ZnAs (space group Pbca) was studied in optB88-vdW, where its volume equals 20 Å³ per atom. As measured, it has a volume of 19.49 Å³/atom (300 K, diffraction).
B2 IrZr was studied in PBE0, where its volume equals 18 Å³ per atom. As measured, it has a volume of 18.26 Å³/atom (diffraction).